Calculated properties

[r2SCAN meta-GGA] ScNb3O6 (P63/mcm): volume = 11.9 Å³/atom
[BEEF-vdW] tetragonal ReV2 (I4/mmm): formation energy = -0.33 eV/atom
[r2SCAN meta-GGA] PbAl2S3 (P-3m1): volume = 22.3 Å³/atom
[r2SCAN+rVV10] tetragonal Ca4OP2 (I-42d): formation energy = -1.71 eV/atom
[r2SCAN meta-GGA] rhombohedral Co3MnSiV (R3m), (01-15) surface: surface energy = 2.34 J/m2
[r2SCAN meta-GGA] cubic As15BiGa16 (I-43m): shear modulus = 46 GPa, Young's modulus = 112 GPa
[the single-layer tool (HSE06, on r2SCAN+rVV10's structure)] Ca4Ag4Bi4Ge4(OH)3Se14Cl (P-1): band gap of a free layer in HSE06 = 1.19 eV
[PBEsol, at the ground state's structure] tetragonal FLaO: estimated depth of Ce³⁺'s 5d level below the conduction band = 0.52 eV
[an estimate of Ce³⁺'s light (r2SCAN+U ΔSCF and a learned potential's force constants)] trigonal FGa2LuMgSe6Sr (P312): estimated Stokes shift of Ce³⁺ = 0.27 eV, estimated width of each of Ce³⁺'s two emission bands at 300 K = 201 meV
[HSE06 hybrid DFT] triclinic Na2O13W4 (P-1): computed band gap = 3.26 eV [lab value: band gap = 3.1 eV]
[r2SCAN meta-GGA] MnFe2Al2 (Cmmm): bulk modulus = 120 GPa
[HSE06 hybrid DFT] orthorhombic Os2P2Th (Pnma): computed band gap = 0.62 eV
[r2SCAN meta-GGA] Re5Pd2 (R-3m), (0001) surface: work function = 4.52 eV
[r2SCAN meta-GGA] rhombohedral AsLa3N (R-3): volume = 27.4 Å³/atom
[r2SCAN+rVV10] rhombohedral MgSb8 (R-3) (remark: with most of the surface rearranged): mean surface energy of the equilibrium shape = 0.43 J/m², share of the equilibrium shape on its main form of face = 52 %, flatness of the equilibrium shape = 1, elongation of the equilibrium shape = 1.01, sphericity of the equilibrium shape = 0.93, formation energy of a 5 nm particle = 0.107 eV per atom
[HSE06 hybrid DFT] orthorhombic BaN2Zn2 (Pnma): computed band gap = 1.81 eV
[DFT (PBEsol)] orthorhombic Ge2LaY (Pmn21): density = 6.47 g/cm³, energy above competing phases = 26 meV/atom, states at Fermi level = 0.64 per eV per atom
[r2SCAN+rVV10] rhombohedral Ge2KTe2Y2 (R-3m): mean surface energy of the equilibrium shape = 0.54 J/m², share of the equilibrium shape on its main form of face = 43 %, flatness of the equilibrium shape = 1.07, elongation of the equilibrium shape = 1, formation energy of a 5 nm particle = -1.043 eV per atom
[HSE06 hybrid DFT] SrCa3GeSi (Pmn21): volume = 29.3 Å³/atom
[r2SCAN meta-GGA] monoclinic Cu16Ge6NiZn (Pm), (100) surface, no spin: surface energy = 1.12 J/m2
[r2SCAN meta-GGA] tetragonal Co3Pd4Rh2 (I4/mmm), (001) surface: adsorption energy of O by r2SCAN = 1.43 eV
[r2SCAN meta-GGA] orthorhombic Co2P (Pnma): volume = 10.6 Å³/atom [lab value: volume = 10.92 Å³/atom (diffraction)]
[HSE06 hybrid DFT] trigonal O14Te12Th13 (P-3m1): computed band gap = 1.58 eV
[DFT (PBEsol)] tetragonal O6SrTi2Tl2 (I4/mmm): bulk modulus = 57 GPa
[r2SCAN+rVV10] InGaAs2 (Pca21), neutral In vacancy: change of the net moment by a vacancy = 0.00 μB
[r2SCAN meta-GGA] monoclinic AlGaLi2O4 (P2/m): magnetic moment = 0.00 μB/atom
[r2SCAN+rVV10] MgSi24As28 (C2/m): formation energy = -0.08 eV/atom
[PBE0] Y5GaSi6O21 (C2): volume = 12.4 Å³/atom
[r2SCAN meta-GGA] trigonal O12Te2Ti3 (P321): formation energy = -2.17 eV/atom
[r2SCAN meta-GGA] Sc3TaFe8 (P-4m2), (001) surface: surface energy = 2.21 J/m2
[r2SCAN meta-GGA] rhombohedral Ge3Ir2Te3 (R-3): density = 8.95 g/cm³, energy above competing phases = -44 meV/atom, cohesive energy = 4.49 eV/atom
[r2SCAN+rVV10] triclinic F35Li6Nb5OW (P1): formation energy = -3.31 eV/atom